DFT results

Crystal; Symmetry; System; Functional; Result; lab value
Cr3ReB2; Pma2; -; DFT (r2SCAN); "ρ_calc 10.03 g/cm³; E_hull (compound itself excluded from the hull) 35 meV atom⁻¹; cohesive energy per atom 5.31 eV per atom; DOS at the Fermi level 0.62 per eV per atom"; -
LuSc2Ni3Pb3; Amm2, no. 38; -; DFT (r2SCAN); total magnetic moment per atom 0.00 μ_B/atom; -
MnSc2S4; Fd-3m, no. 227; -; DFT (r2SCAN); computed energy gap 1.59 eV; -
RhTe6I3; R-3c, no. 167; -; r2SCAN+D4; ΔH_f -0.24 eV per atom; -
CeMg2Cd3Zn; Fmm2, no. 42; -; DFT (PBE); total magnetic moment per atom 0.00 μ_B/atom; -
Sr4MnO5; C2; -; r2SCAN+U; ΔH_f -2.77 eV per atom; -
CeIrGe; I4_1md, no. 109; -; DFT (r2SCAN); atomic volume 21.7 Å3/atom; CeIrGe (Pnma): volume 19.52 Å³/atom (diffraction)
Na2GeWO6; P2_1/c, no. 14; -; DFT (r2SCAN); "ρ_calc 6.33 g/cm³; E_hull (compound itself excluded from the hull) 55 meV atom⁻¹; cohesive energy per atom 5.23 eV per atom"; -
KAsF4; C2, no. 5; -; hybrid DFT (HSE06); computed minimum direct band gap 6.48 eV; -
K2PtSe2; Immm; -; r2SCAN+rVV10; atomic volume 26.4 Å3/atom; -
LaTeI; R-3m, no. 166; -; r2SCAN+D4; "ρ_calc 5.22 g/cm³; E_hull (compound itself excluded from the hull) 116 meV atom⁻¹"; -
TaNiIr2; Cmcm; -; DFT (r2SCAN); atomic volume 14.0 Å3/atom; -
TlBa2TaO6; Fm-3m, no. 225; -; DD-r2SCANH with spin-orbit coupling; computed energy gap 4.55 eV; -
Sr2Ca3N6; C2/m; -; DFT (r2SCAN); atomic volume 18.2 Å3/atom; -
Li2GdPb6; F-43m, no. 216; -; DFT (r2SCAN); "site magnetic moment (max.) 7.28 Bohr magnetons; magnetisation μ_0M 0.00 T; absolute value of the spin polarization at E_F 0.0 %; min(E_non-FM) − E_FM -29 meV per magnetic atom"; -
AgSbSBr2; Cmcm; -; optB86b-vdW; computed energy gap 0.31 eV; -
SrIrTcO6; P-31c; -; DFT (r2SCAN); "site magnetic moment (max.) 0.91 Bohr magnetons; magnetisation μ_0M 0.00 T; absolute value of the spin polarization at E_F 100 %"; -
CsSi2O3N; Imma, no. 74; -; r2SCAN+rVV10; atomic volume 15.3 Å3/atom; -
ZnGa3AsTe4; P1, no. 1; -; hybrid DFT (HSE06); computed energy gap 1.77 eV; -
CrNiAs; P4/nmm; -; DFT (PBE); "site magnetic moment (max.) 2.62 Bohr magnetons; magnetisation μ_0M 0.85 T; absolute value of the spin polarization at E_F 24 %; min(E_non-FM) − E_FM 37 meV per magnetic atom"; CrNiAs (P-62m): ordered moment 1.25 μB (powder, for Cr, neutron diffraction), net moment 0.37 μB/atom (at 4.2 K, from magnetisation, by an Arrott plot, on a polycrystal)
TiTa2Os5; P4/mmm, no. 123; -; DFT (PBE); ΔH_f -0.09 eV per atom; -
Fe3RuV2O12; Cc; -; r2SCAN+U; "site magnetic moment (max.) 3.92 Bohr magnetons; magnetisation μ_0M 0.13 T"; -
Ni3Os2Ir4; P4/mmm, no. 123; -; DFT (r2SCAN); total magnetic moment per atom 0.15 μ_B/atom; -
PaNbO4Cl2; P-1, no. 2; non-spin-polarized; r2SCAN+rVV10; "ρ_calc 4.84 g/cm³; cohesive energy per atom 6.39 eV per atom"; -
CsAgBr2; Cmcm, no. 63; -; DFT (PBE); atomic volume 35.9 Å3/atom; volume 33.86 Å³/atom (diffraction)
OsC3O3I3; P-1, no. 2; -; r2SCAN+D3; ρ_calc 4.41 g/cm³; -
LaSBr (lanthanum sulfobromide); P2_1/c, no. 14; -; DD-r2SCANH with spin-orbit coupling; computed energy gap 4.34 eV; -
Th2RhBi2; Pn-3m; -; r2SCAN+D4; "ρ_calc 10.98 g/cm³; E_hull (compound itself excluded from the hull) 113 meV atom⁻¹; DOS at the Fermi level 0.36 per eV per atom"; -
MoNiAs2; P21/m; -; DFT (r2SCAN); total magnetic moment per atom 0.00 μ_B/atom; -
CsUOCl4; P4/mcc, no. 124; -; DFT (r2SCAN); total magnetic moment per atom 0.00 μ_B/atom; -
ScZr2Ni4Al2Si2; Immm, no. 71; -; DFT (PBE); total magnetic moment per atom 0.00 μ_B/atom; -
CoHBO3; Cc, no. 9; -; DFT (r2SCAN); atomic volume 8.5 Å3/atom; -